According to PBEsol, BaPbTi2O6 [P4/mmm] (at 15 GPa) (remark: without LO-TO splitting) has a highest zone-center phonon of 773 cm⁻¹.
At the PBEsol level, WMoO6 [Pmm2] (remark: without LO-TO splitting) shows a highest zone-center phonon of 959 cm⁻¹.
At the PBE level, rock-salt InN [Fm-3m] (remark: without LO-TO splitting) shows a highest zone-center phonon of 251 cm⁻¹. As measured, InN (F-43m) has a highest zone-centre phonon of 457 cm⁻¹ (film, Raman scattering).
At the PBE level, Al2AsSb [R3m] (remark: without LO-TO splitting) shows a highest zone-center phonon of 346 cm⁻¹.
According to LDA, LaHg [Pm-3m] (at the lattice parameters of LaZn) (remark: without LO-TO splitting) has a highest zone-center phonon of 109 cm⁻¹.
At the PET-MAD-S 1.6+D3(BJ) (machine-learned potential) level, Janus SnSSe [P3m1] (+1.5% biaxial strain in the (0001) plane) (remark: without LO-TO splitting) shows a highest zone-center phonon of 314 cm⁻¹.
At the PBEsol+D3(BJ) level, MgCdPI [P3m1] (remark: without LO-TO splitting) shows a highest zone-center phonon of 403 cm⁻¹.
At the PBEsol level, TaNb2C3 [R32] (-1.5% uniaxial strain along [0001]) (remark: without LO-TO splitting) shows a highest zone-center phonon of 548 cm⁻¹.
At the PET-MAD-S 1.6+D3(BJ) (machine-learned potential) level, YSc2InN4 [I4/mmm] (applied [110]–[001] shear of +2.25%) (remark: without LO-TO splitting) shows a highest zone-center phonon of 539 cm⁻¹.
At the LDA level, Zn8SnSiGe2 [I4/mmm] (remark: without LO-TO splitting) shows a highest zone-center phonon of 315 cm⁻¹.
At the MACE-MPA-0 (machine-learned potential) level, AlYLu2O6 [R32] (remark: without LO-TO splitting) shows a highest zone-center phonon of 701 cm⁻¹.
According to CHGNet 0.3.0+D3(BJ) (machine-learned potential), GaSb-I (biaxial ε∥ = -3%, (111) plane) (remark: without LO-TO splitting) has a highest zone-center phonon of 137 cm⁻¹. In experiments on unstrained GaSb (zinc blende, F-43m), the highest zone-centre phonon is 225.6 cm⁻¹ (Raman scattering).